Computed values

1. Cr3Si-type Ti3Pt, Ir_Pt, 25% Ir substitution: GAM density of states N(E) averaged over approximately E_F ± 0.4 eV 1.331 states/eV per atom
2. ordered Ta0.25Nb1.75N3 (Pm, #6): HSE calculated bandgap 0.00 eV
3. BaZrP2(11-20) slab (R-3m, #166), t_film = 3.9 Å: HSE calculated E_g^dir 1.737 eV
4. Ni4ZnO5(001) slab (Immm, #71), t_film = 7.3 Å: HSE (remark: not the ground state) net magnetization 0.80 μB/atom
5. Rh2Zn(001) slab (I4/mmm, #139), t_film = 5.5 Å: r²SCAN density of states N(E) averaged over approximately E_F ± 0.2 eV 2.281 states/eV per atom
6. gray arsenic, free-standing 2D crystal, 4-layer-thick film: rVV10 (remark: doubtful) electron work function 4.55 eV [expt.: As (R-3m): work function 3.75 eV (photoelectric)]
7. NpSeO5, N_O (site 3 of 3) in a sheet, 10% N substitution: LDA+U total spin moment m_s of the cell 1 μB, largest atomic spin magnetic moment 1.098 μB
8. SrMgAl2Si2 (P-3m1): MS2 (remark: doubtful: it includes the strain energy of another functional's geometry) excess enthalpy over a mechanical mixture of P6/mmm SrMgSi4 and P6/mmm SrMgAl4 -118.3 meV/atom
9. calcium peroxide(010) slab (Pna2_1, #33), t_film = 7.2 Å: GGA-PBEsol EA 1.53 eV
10. Ag3Bi3ZrS8 (R-3m): r²SCAN+rVV10 hole conductivity effective mass (directional harmonic mean) 0.251 mₑ
11. Pb3Sn2SeTe4 (Cm), P substituting for Te (site 2 of 4), 1 in 12: r²SCAN calculated widest band gap in the vicinity of the Fermi level 0.369 eV, calculated energy separation between the highest filled and lowest empty states 0.000 eV
12. dibarium silicide(001) slab (Pnma, #62), t_film = 10.0 Å: GGA-PBEsol VBM depth below vacuum 2.11 eV
13. MnAuO3 (P2_1/m, #11): r²SCAN (remark: not the ground state) E_form -1.10 eV atom⁻¹
14. YScIn2N4 (C2/m), Ge substituting for In (site 2 of 2), 12.5% Ge: HSE calculated widest band gap in the vicinity of the Fermi level 1.938 eV, calculated energy separation between the highest filled and lowest empty states 0.000 eV
15. AgZn2InTe4 (I-42m), Cu substituting for Zn, 1 in 8: PET-OMat-S (machine-learned potential) ΔE_sub 0.83 eV
16. ScNiSn (F-43m, #216): PET-OMat-S (machine-learned potential) volume per atom 19.6 Å³ per atom [expt.: ScNiSn (Pnma): volume 18.03 Å³/atom (diffraction)]
17. ordered In0.25Al0.75P (P-4m2, #115), P_i^{0}, 64-atom simulation cell, with respect to the elemental phases: r²SCAN+D3(BJ)-ATM formation energy 3.64 eV
18. B2 CoGa (Pm-3m, #221): GGA-PBEsol unit-cell parameter a 2.854 Å [expt.: a = 2.883 Å (diffraction)]
19. TaW2B6 (R-3m, #166): HSE (remark: doubtful: it includes the strain energy of another functional's geometry) excess enthalpy over a mechanical mixture of P6/mmm TaB2 and P6/mmm WB2 -22.79 meV/atom
20. PdAg2(001) slab (I4/mmm, #139), t_film = 17.8 Å: HSE calculated bandgap 0.00 eV
21. RuAsSe(001) slab (P2_1/c, #14), t_film = 8.5 Å: HSE (remark: doubtful) electron work function 4.93 eV
22. Ti3InN (R-3m, #166), Cd_Ti, 1/21 substitution: GGA-PBEsol unit-cell parameter a 5.936 Å, c 7.230 Å, mean dopant–neighbour distance over the 2 closest atoms 2.312 Å, volumetric strain based on volume per atom 1.319 %
23. YPdGe2 (C2/m, #12), Pt_Pd, 1/8 substitution: MACE-MPA-0 (machine-learned potential) ΔE_sub -0.47 eV
24. ZrAuZn4 (P6/mmm, #191), Zn_Zr^{0}, supercell size: 36 atoms: r²SCAN+SOC density of states N(E) averaged over approximately E_F ± 0.4 eV 0.332 states/eV per atom